SrHOCl (P63mc)
functional: DD-r2SCANH
calculated direct band gap: 8.431 eV

Ba2HfOS3 (Immm, No. 71), -0.5% biaxial strain in the (001) plane
functional: r2SCAN
calculated direct band gap: 2.009 eV

GaO4P (C2/m, No. 12), on the lattice of GaVO4
functional: HSE06
calculated direct band gap: 3.233 eV
observed: unstrained GaO4P (P3121): band gap 7.1 eV

wurtzite-stannite CdCu2S4Si, at 2.5 GPa
functional: r2SCAN
calculated direct band gap: 1.571 eV
observed: CdCu2S4Si (Pmn21) at ambient pressure: band gap 2.52 eV (powder, UV/Vis/NIR diffuse reflectance)

Bi2MgO6 (P42/mnm, No. 136), +3% uniaxial strain along [110], other dimensions held
functional: HSE06
calculated direct band gap: 0.899 eV
observed: unstrained Bi2MgO6 (P42/mnm): optical gap 1.61 eV (diffuse reflectance)

rhombohedral BiAlO3 (R3c), +1.2% uniaxial strain along [11-20]
functional: PBEsol
calculated direct band gap: 2.784 eV

CaSiCl6 (R-3)
functional: M08-SO
calculated direct band gap: 7.856 eV

AuO2Rh (R-3m, No. 166), +1.8% shear strain between [1-100] and [0001]
functional: HSE06
remark: doubtful
calculated direct band gap: 3.012 eV